Calculated properties

Formula & Space group & System & Method & Remark & Result & observed \\
\hline
tetragonal Br4Cs5H(001) & I4/mmm & 17.6 Å slab & HISS+SOC & - & valence band maximum below the vacuum level 4.75 eV & - \\
L10 FeNi & - & - & r2SCAN+rVV10 & - & calculated E_gap 0.00 eV & - \\
cubic GaNiPdSc & F-43m & neutral scandium-on-palladium antisite defect, 32 atoms per supercell, pure elements as reference & GGA-PBEsol & - & defect formation energy 1.68 eV & - \\
tetragonal GeIn2S(110) & I-42d & 4.2 Å slab & WC & - & valence band maximum below the vacuum level 4.95 eV & - \\
CdC4N2H4Cl2 & C2/m & (100) surface, 11.5 Å film & r2SCAN+SOC & - & valence band maximum below the vacuum level 6.75 eV & - \\
hexagonal B4FeTa(11-20) & P6/mmm & 7.7 Å slab & HSE & doubtful: the cells may be in different spin or electronic states, so their differences needn't come from the stated change & average DOS within approximately ±0.2 eV of the Fermi level 0.155 states/eV per atom & - \\
AlO3Sc perovskite & Pnma & nickel incorporated on the aluminum sublattice, 1 out of 8 & GGA-PBEsol & doubtful & calculated largest eigenvalue gap in the neighborhood of the Fermi level 2.187 eV & - \\
orthorhombic GeIr & Pnma & - & r²SCAN & - & average volume per atom 15.6 Å³ per atom & volume 15.37 Å³/atom (diffraction) \\
tetragonal O7Ru2Sr2 & I4_1/amd & chlorine incorporated on the oxygen sublattice (next to 4 Sr), 1 out of 28 & GGA-PBEsol & doubtful & lattice parameter a 7.377 Å; unit-cell parameter c 10.42 Å; average distance from the impurity site to the 4 nearest atoms 2.605 Å; relative change in mean atomic volume 2.251 % & - \\
orthorhombic GaPt2Ti & Pmmn & zinc incorporated on the gallium sublattice, 1 out of 8 & r²SCAN & - & substitution energy 0.00 eV & - \\
rhombohedral In2ScSe4 & R-3m & - & BEEF-vdW & - & average DOS within approximately ±0.2 eV of the Fermi level 0.614 states/eV per atom & - \\
Rh2BiPS2 & P21 & - & PBE0 & - & onset of the high-absorption region (α ≥ 10/μm) 2.246 eV; power reflection coefficient at 589 nm 44.94 %; refractive index at 589 nm 5.064; extinction coefficient κ (λ = 589 nm) 0.128; refractive index at 193 nm 1.974; extinction coefficient κ (λ = 193 nm) 2.538 & - \\
CsNdS2 & R-3m & (11-20) surface, 4.2 Å film & GGA-PBEsol & - & WF 3.69 eV & - \\
monoclinic Al6AuPd5 & P2/m & - & r²SCAN & - & average DOS within approximately ±0.4 eV of the Fermi level 0.257 states/eV per atom & - \\
monoclinic AgAlCdTe3 & Cm & cobalt incorporated on the aluminum sublattice, 1 out of 6 & ωB97X & doubtful: the cells may be in different spin or electronic states, so their differences needn't come from the stated change & calculated largest eigenvalue gap in the neighborhood of the Fermi level 3.479 eV & - \\
Pt3AuZn2 & P4/mmm & - & r2SCAN+SOC & - & average volume per atom 14.8 Å³ per atom & - \\
monoclinic GeO3Sn & P2_1/c & nanosheet, layer count 2 & vdW-DF3-opt2 & - & me* 0.66 mₑ & - \\
cubic La6NiSn2(111) & Fm-3m & 17.6 Å slab & r²SCAN & - & average DOS within approximately ±0.2 eV of the Fermi level 1.079 states/eV per atom & - \\
Ni2In2Bi & P3m1 & Ag substituting for Bi, 1 in 6 & r2SCAN+SOC & doubtful: it includes the strain energy of another functional's geometry & substitution energy -0.84 eV & - \\
monoclinic Se8Sn2TaZr & P2/m & - & OFR2 & - & average DOS within approximately ±0.4 eV of the Fermi level 0.257 states/eV per atom & - \\
orthorhombic BFeNi & Pmma & neutral vacant boron site (next to 3 Fe and 6 Ni), 36-atom host supercell & r²SCAN & - & average outward displacement of the defect's nearest neighbors -0.026 Å; maximum host-atom displacement 0.072 Å & - \\
triclinic Hf5N4Ti2Zr & P1 & boron incorporated on the nitrogen sublattice (next to 3 Hf, 2 Ti and 1 Zr), 1 out of 12 & r²SCAN & - & lattice parameter a 5.272 Å; b 6.163 Å; unit-cell parameter c 6.164 Å; average distance from the impurity site to the 6 nearest atoms 2.283 Å; relative change in mean atomic volume 1.195 % & - \\
tetragonal ScTe4(101) & P4/mcc & 9.7 Å slab & r²SCAN & - & calculated lowest direct band-gap energy E_dir 0.770 eV & - \\
trigonal AgPt & P-3m1 & - & GGA-PBEsol & - & enthalpy of formation 0.01 eV per atom & - \\